MgAl2ZrO6 (space group Imm2) by GGA-PBEsol → calculated min. direct gap 3.578 eV
elpasolite Rb2KScF6 (space group Fm-3m) by GGA-PBE → calculated min. direct gap 6.662 eV
tetragonal BiOCl (space group P4/nmm), at 2 GPa by GW (G₀W₀@PBEsol) → calculated min. direct gap 3.793 eV; vs observed: BiOCl (P4/nmm) at ambient pressure: smallest direct gap = 3.5 eV (298 K, optical absorption)
O3 Pb1 Sn1 (space group P4mm) by GW (G₀W₀@PBE) → calculated min. direct gap 2.977 eV; vs observed: O3 Pb1 Sn1 (Fd-3m): band gap = 2.8 eV (powder, UV-vis diffuse reflectance)
6H-SiC (space group P63mc), +1.5% biaxial strain in the (0001) plane by GW (G₀W₀@PBE) → calculated min. direct gap 4.041 eV; vs observed: unstrained SiC (3C, F-43m): smallest direct gap = 6.0 eV (298 K)
Ge1 Si5 (space group Cm), +2.4% biaxial strain in the (001) plane, other dimensions held by DFT-LDA → calculated min. direct gap 0.444 eV
Hf1 Se1 Te1, 2D sheet by HSE03 (remark: doubtful: the gap is so narrow that the bands may be crossed or inverted) → calculated min. direct gap 1.087 eV
Ti2N2ClBr (space group Pmm2), +1.5% biaxial strain in the (001) plane, other dimensions held by PBE+D2 → calculated min. direct gap 0.568 eV
Al1 B2 N3 (space group R32) by HSE → calculated min. direct gap 3.478 eV
H4 Sn1 (space group Pban) by PBE0 → calculated min. direct gap 6.860 eV
ZnGa2Se4 (space group I-4), on the lattice of ZnIn2Se4 by HSE06@PBE → calculated min. direct gap 1.759 eV; vs observed: unstrained ZnGa2Se4 (I-4): band gap = 2.47 eV (powder, 295 K, diffuse reflectance)
Al1 K1 Te2 (space group I4/mcm), -1% biaxial strain in the (001) plane by WC → calculated min. direct gap 1.699 eV
Bi1 Br6 Cs2 Tl1 (space group Fm-3m) by GLLB-SC → calculated min. direct gap 3.026 eV
N2 Ru1 Zr1 (space group R-3m) by HSE06@PBE → calculated min. direct gap 1.918 eV
Sb2 Se1 Te2 (space group R3m), -1.6% biaxial strain in the (0001) plane by DFT-LDA → calculated min. direct gap 0.264 eV; vs observed: unstrained Sb2 Se1 Te2 (R-3m): band gap = 0.34 eV (296 K, optical transmission)
Ba2 S4 Zr1 (space group I4/mmm), +1% biaxial strain in the (001) plane, other dimensions held by HSE06@PBE → calculated min. direct gap 1.819 eV
Ag1 Li1 O6 Ta2 (space group R32) by HSE06@PBE → calculated min. direct gap 3.946 eV
Ba1 Hf2 O6 Sr1 (space group P4/mmm), +0.8% biaxial strain in the (001) plane by vdW-DF-cx → calculated min. direct gap 3.777 eV
AuScCl4 (space group C2/m), at 6 GPa by HSE → calculated min. direct gap 2.134 eV
rock-salt KBr (space group Fm-3m) by HSE → calculated min. direct gap 5.456 eV; vs observed: band gap = 7.4 eV (rock salt, mostly low-temperature values)
Al1 As1 S2 Se2 (space group P-4), +2% uniaxial strain along [110] by HSE06@PBE → calculated min. direct gap 1.964 eV
Br4 Cd1 Hg1 (space group P-4m2) by HSE06@PBE → calculated min. direct gap 2.785 eV
Br1 Cl3 Li4 (space group Cmmm) by GW (G₀W₀@PBE) → calculated min. direct gap 7.874 eV
Ca2TiPtO6 (space group C2/m) by GGA-PBE → calculated min. direct gap 1.232 eV